With DFT (r2SCAN), we obtain for WO3 (tungsten trioxide) (space group #122) an average volume per atom of 16.8 Å3/atom. When WO3 (P21/c) is measured, the volume is 13.24 Å³/atom (diffraction). With r²SCAN+rVV10, we obtain for Ga2AlN3 (space group #119) an average volume per atom of 11.0 Å3/atom. Calculations on Ca6C32F7 (space group #146) with DFT (r2SCAN) yield an average volume per atom of 12.0 Å3/atom. Calculations on ScZr3C4 (space group Pm-3m) with DFT (r2SCAN) yield an average volume per atom of 13.0 Å3/atom. With r²SCAN+rVV10, we obtain for Fr2O (space group P-3m1) an average volume per atom of 34.8 Å3/atom. With hybrid DFT (HSE06), we obtain for Mg3Co2Sc2O8 (space group Fmmm) an average volume per atom of 10.3 Å3/atom. Calculations on ZnScAlO4 (space group P2/m) with DFT (r2SCAN) yield an average volume per atom of 10.8 Å3/atom. With DFT (r2SCAN), we obtain for MgPt5Si (space group P4/mmm) an average volume per atom of 15.5 Å3/atom. Calculations on Li4Sn (space group #12) with r²SCAN+rVV10 yield an average volume per atom of 17.8 Å3/atom. With DFT (r2SCAN), we obtain for Li8Sr3Ca3Si4N12 (space group #3) an average volume per atom of 11.6 Å3/atom. With DFT (r2SCAN), we obtain for Sr3CaO4 (space group Pm-3m) an average volume per atom of 16.4 Å3/atom. With r²SCAN+U, we obtain for PbV2O7 (space group #205) an average volume per atom of 18.0 Å3/atom. Calculations on Li12Mg3Zr6N14 (space group #147) with DFT (r2SCAN) yield an average volume per atom of 10.3 Å3/atom. Calculations on Ag3BiCl6 (space group R-3) with hybrid DFT (HSE06) yield an average volume per atom of 26.9 Å3/atom. Calculations on Os4ZnAl6Ge (space group #3) with DFT (r2SCAN) yield an average volume per atom of 13.8 Å3/atom. With r²SCAN+U, we obtain for Mn2GeO4 (manganese orthogermanate) (space group #55) an average volume per atom of 10.3 Å3/atom.